Calculated properties

orthorhombic LiCaSb in Pnma | r2SCAN meta-GGA | computed band gap 1.0 eV
monoclinic BaMnF5 in C2/c | HSE06 hybrid DFT | computed band gap 4.5 eV
monoclinic RbInSiTe4 in P21/m | r2SCAN+rVV10 | computed band gap 0.6 eV
Pu2SnCl8 in C2/m | HSE06 hybrid DFT | computed band gap 3.2 eV
rhombohedral LuBi3O6 in R-3 | GW (G₀W₀@r2SCAN) | computed band gap 3.7 eV
Fr2IBr in R-3m | HSE06 hybrid DFT | computed band gap 4.6 eV
triclinic Sr4Nb3O10(PO4) in P1 | HSE06 hybrid DFT | computed band gap 3.6 eV
AuIr2Te4 in Fd-3m | HSE06 hybrid DFT | computed band gap 0.0 eV
tetragonal Mg2WCo5B2 in P4/mbm | r2SCAN meta-GGA | computed band gap 0.0 eV
tetragonal Ca(AsF6)2 in P-4m2 | HSE06 hybrid DFT | computed band gap 8.0 eV
tetragonal BaCu4O4 in P4/nbm | HSE06 hybrid DFT | computed band gap 0.0 eV
monoclinic CaReN3 in C2/c | HSE06 hybrid DFT | computed band gap 2.8 eV
C26H39Cl2DyN2O4 in C2 | r2SCAN+rVV10 (remark: 4f levels left out) | computed band gap 3.0 eV
tetragonal BaLa2Mn2O7 in I4/mmm | HSE06 hybrid DFT | computed band gap 0.0 eV
CdGeP2 chalcopyrite | GW (G₀W₀@r2SCAN) | computed band gap 1.6 eV [experiment: band gap 1.8 eV]
triclinic CsPdHBr6 in P-1 | HSE06 hybrid DFT | computed band gap 1.3 eV